| formula | symmetry | case | measured | method | remark | calculated lowest direct bandgap [eV] |
|---|---|---|---|---|---|---|
| LuScIn2N4 | Cm | - | - | PBE | - | 1.103 |
| hexagonal ordered Mo$_{0.5}$W$_{0.5}$Se$_{2}$ | P-6m2, No. 187 | - | Mo0.5W0.5Se2 (alloy, P63/mmc): smallest direct gap = 1.6 eV (80 K, reflectance) | PBE0 | - | 2.397 |
| SnGe7Se8 | Cm | - | - | rVV10 | - | 0.879 |
| c-BP | - | [110] axis strained uniaxially by -2% | BP (F-43m): smallest direct gap = 4.25 eV (film, photo- and electroreflectance) | HSE06@PBE | - | 3.963 |
| CHfSiO6 | P1 | - | - | SCAN | - | 5.265 |
| rhombohedral In$_{3}$BiO$_{6}$ | R3, No. 146 | +2% equibiaxial strain in (0001), other strain components zero | - | PBE | - | 2.275 |
| trigonal Pb$_{2}$GeSe$_{3}$ | P-3m1, No. 164 | (10-10) plane strained biaxially by -0.5% | - | PBE | doubtful: the gap is so narrow that the bands may be crossed or inverted | 0.160 |
| tetragonal SnMgO$_{2}$ | P4mm, No. 99 | 6 GPa | - | HSE06@PBE | - | 2.306 |
| cubic PbHfSr$_{2}$O$_{6}$ | Fm-3m, No. 225 | - | - | WC | - | 2.566 |
| ZnSiSe3 | Cm | at 2 GPa | - | HSE06@PBE | - | 1.195 |
| Mo2S2SeTe | P3m1 | -3% biaxial strain in the (0001) plane | - | HSE06@PBE | - | 1.591 |
| Ga2Al2SiO8 | C2/m | - | - | PBEsol | - | 3.563 |
| NaO3Cl | P213 | - | - | PBEsol | - | 5.625 |
| Ge4S2SeTe | Pm | - | - | HSE06@PBE | - | 0.524 |
| monoclinic ordered Cd$_{0.75}$Hg$_{0.25}$Te | Cm, No. 8 | - | Cd0.75Hg0.25Te (alloy, F-43m): optical gap = 1.03 eV (film, electrodeposited, annealed at 300 C, optical absorption) | rev-vdW-DF2 | doubtful: the gap is so narrow that the bands may be crossed or inverted | 0.102 |
| trigonal ordered SnS$_{0.2}$Se$_{1.8}$ | P3m1, No. 156 | - | - | HSE06 | - | 1.397 |
| rhombohedral ordered AgTa$_{0.5}$Nb$_{0.5}$O$_{3}$ | R3, No. 146 | - | - | PW91 | - | 1.729 |
| orthorhombic ordered Ga$_{0.2}$Al$_{0.8}$P | Imm2, No. 44 | [010] axis strained uniaxially by -0.5% | - | PBE+D3(BJ) | - | 1.649 |
| LaAgOS | P3m1 | +2.4% uniaxial strain along [1-100] | - | PBE | - | 0.268 |
| α-PbCsBr$_{3}$ | - | - | - | HSE06@PBE | - | 1.949 |
| rhombohedral TiBaO$_{3}$ | - | ε = -4.5% along [0001], all other strain components zero | unstrained TiBaO3 (tetragonal, P4mm): smallest direct gap = 3.13 eV (single crystal, 298 K, from k^2 extrapolation, optical absorption edge) | PBE0 | - | 4.054 |
| orthorhombic ordered Ca$_{0.5}$Sr$_{0.5}$TiO$_{3}$ | Pmm2, No. 25 | (001) plane strained biaxially by -1% | - | r2SCANh | - | 3.873 |
| tetragonal ordered Mg$_{0.5}$Zn$_{0.5}$O | P4/mmm, No. 123 | [110] axis strained uniaxially by -3% | Mg0.5Zn0.5O (alloy, P63mc): band gap = 4.5 eV (film) | HSE06@PBE | - | 4.604 |
| GaAl2AsSb2 | Imm2 | - | - | PBEsol | - | 0.507 |